DFT results

We ran PBEsol on Co3Pd4Ni3 (Cm) and found that its average volume per atom is 12 A^3/atom. In the lab, Nb2O5 (C2/c) shows a volume of 11.91 Å³/atom (diffraction). We ran MACE-MPA-0 (machine-learned potential) on Nb2O5 (I4/mmm) and found that its average volume per atom is 19 A^3/atom. We ran revPBE on NbMoO5 (I4mm) and found that its average volume per atom is 19 A^3/atom. We ran PBE on MoCr<sub>2</sub>TaCN<sub>3</sub> (P3m1) and found that its average volume per atom is 9 A^3/atom. When Ru<sub>2</sub>Si (P-62m) is calculated with MACE-MPA-0 (machine-learned potential), the average volume per atom is 14 A^3/atom. When Pt<sub>3</sub>Ti<sub>3</sub>Ge<sub>2</sub>Si (C222) is calculated with PET-MAD-S 1.6+D3(BJ) (machine-learned potential), the average volume per atom is 17 A^3/atom. We ran PBEsol on Al<sub>2</sub>Mo<sub>3</sub>Nb<sub>3</sub> (Pmm2) (under uniaxial strain of +1.6% in the [100] direction) and found that its average volume per atom is 16 A^3/atom. When Ge<sub>2</sub>SiN<sub>4</sub> (R3m) is calculated with PBEsol, the average volume per atom is 9 A^3/atom. Measurements on unstrained RuSrO3 (Pnma) find a volume of 12.08 Å³/atom (diffraction). When RuSrO<sub>3</sub> (Imma) (under biaxial strain of +3% in the (001) plane) is calculated with PBEsol, the average volume per atom is 12 A^3/atom. We ran PBEsol on MoW<sub>3</sub>O<sub>12</sub> (P4) (under biaxial strain of -1% in the (001) plane) and found that its average volume per atom is 13 A^3/atom. We ran WC on InAgK<sub>4</sub>H<sub>8</sub> (Cmmm) and found that its average volume per atom is 19 A^3/atom. We ran PBE on In<sub>3</sub>BiO<sub>6</sub> (R3) (under uniaxial strain of +2% in the [11-20] direction) and found that its average volume per atom is 14 A^3/atom.